Simulation summary

1. MgLa2Co2 (C2/m): PBEsol (remark: doubtful: it relaxed to a cell whose proportions differ from the given one's by over 8%) volume per atom 21.0 Å³ per atom
2. Ca8In2Pt (No. 12): SevenNet-0 (machine-learned potential) volume per atom 31.9 Å³ per atom
3. SnY2Zn (No. 11): PET-OMat-S (machine-learned potential) volume per atom 26.0 Å³ per atom
4. Ag2In2O3S (No. 6): r2SCAN volume per atom 15.9 Å³ per atom
5. V10CuAu (C2/m): HSE06 volume per atom 13.3 Å³ per atom
6. Cd3Gd (No. 194): PBEsol volume per atom 22.8 Å³ per atom
7. Fr4HfTe4 (No. 121): r2SCAN volume per atom 53.9 Å³ per atom
8. Cu2Sb-type MnAlGe (P4/nmm): HSE06 (remark: doubtful) volume per atom 16.6 Å³ per atom; vs measured: volume 15.15 Å³/atom (diffraction)